Calculated properties

MS1 run on trigonal CGe2Si5 (P3m1) finished: mean density of states in a window of roughly ±0.2 eV centred on EF = 0.048 states/eV per atom
HISS run on rhombohedral Ni3S2 (R32) finished: average volume per atom = 13.0 Å³ per atom [experimental value: volume 13.60 Å³/atom (diffraction)]